First-principles data

* (10$\bar{1}$4)-oriented SrCaSeS surface (space group R3m): r²SCAN+rVV10 surface energy 0.6 J/m²
* Er$_{3}$CoI$_{3}$ (space group P2$_{1}$/m): r²SCAN+rVV10 (remark: 4f moments left out) net magnetic moment 0.0 μB per atom
* B$_{2}$O$_{3}$-I: HSEsol computed least direct gap 8.71 eV, density 2.58 g/cm³, energy above competing phases 40 meV/atom [measured: density = 2.56 g/cm³ (B2O3-I (hexagonal))]
* Li$_{2}$AuAl (space group F$\bar{4}$3m): r²SCAN volume 15 Å³ per atom
* GaCrMo2O8 (space group Immm): HSE06 volume 10 Å³ per atom
* Ba$_{4}$Zr$_{3}$O$_{8}$Se$_{2}$ (space group I4/mmm): r²SCAN bulk modulus 96 GPa
* TaNbIr (space group Cmm2): r²SCAN net magnetic moment 0.0 μB per atom
* MoMn$_{7}$Sb$_{4}$ (space group P4mm): r²SCAN density 7.20 g/cm³, energy above competing phases 77 meV/atom, cohesive energy 3.29 eV/atom, states at Fermi level 0.53 per eV per atom
* Ba$_{2}$Ge$_{3}$SiO$_{10}$ (space group Pc): HSE06 complexity factor of the electrons in HSE06 1, electron mass in HSE06, in the lightest direction 0.49 mₑ, electron mass in HSE06, in the heaviest direction 0.69 mₑ, least vertical distance from the electrons' band to the next, near its edge, in HSE06 0.86 eV, assured complexity factor of the electrons in HSE06 1, assured density-of-states mass of the electrons in HSE06 0.53 mₑ
* NaTe2 (space group I4/mcm): r²SCAN density 4.92 g/cm³, energy above competing phases 93 meV/atom, states at Fermi level 0.30 per eV per atom
* MgZnGa$_{4}$Te$_{8}$ (space group P$\bar{4}$): r²SCAN net magnetic moment 0.0 μB per atom
* RbY3F10 (space group Fm-3m): r²SCAN formation energy -4.3 eV per atom
* SrGeO$_{3}$ (space group Pm$\bar{3}$m): HSE06 computed least direct gap 2.85 eV, computed band gap with spin-orbit coupling 2.12 eV [measured: smallest direct gap = 3.5 eV (cubic perovskite), band gap = 2.7 eV (cubic perovskite)]
* Eu$_{2}$Mn$_{5}$Al$_{12}$ (space group R$\bar{3}$m): r²SCAN volume 17 Å³ per atom
* ZrRuTe (space group P4/nmm): HSE06 computed band gap 0.0 eV
* K2MgF4 (space group I4/mmm): r²SCAN+rVV10 formation energy -3.4 eV per atom
* (110)-oriented CsDyTe$_{4}$ surface (space group P4/nbm): r²SCAN+rVV10 surface energy 0.4 J/m²
* CsAg$_{2}$VSeS$_{3}$ (space group Pna2$_{1}$): r²SCAN+rVV10 (remark: another defect is cheaper) energy of the cheapest swap of two unlike atoms 1.45 eV
* (100)-oriented TlTaF$_{8}$ surface (space group C2/c): r²SCAN+rVV10 (remark: from the mean of two faces 0.4 eV apart; the crystal distorts in a learned potential) semilocal ionisation energy 10.34 eV, semilocal electron affinity 7.21 eV
* CsOs$_{12}$Si$_{10}$As$_{2}$ (space group P4/mmm): r²SCAN net magnetic moment 0.0 μB per atom
* (10$\bar{1}$3)-oriented VRe$_{3}$C$_{2}$ surface (space group P6$_{3}$/mmc): PBEsol surface energy 3.6 J/m²
* Lu$_{7}$TiPt$_{16}$Cu$_{8}$ (space group P4/mmm): r²SCAN bulk modulus 176 GPa
* Mn$_{9}$Cu$_{2}$Al$_{5}$ (space group P4mm): r²SCAN volume 13 Å³ per atom
* Ni$_{3}$Al$_{2}$Se$_{6}$ (space group P$\bar{3}$m1): r²SCAN+rVV10 volume 20 Å³ per atom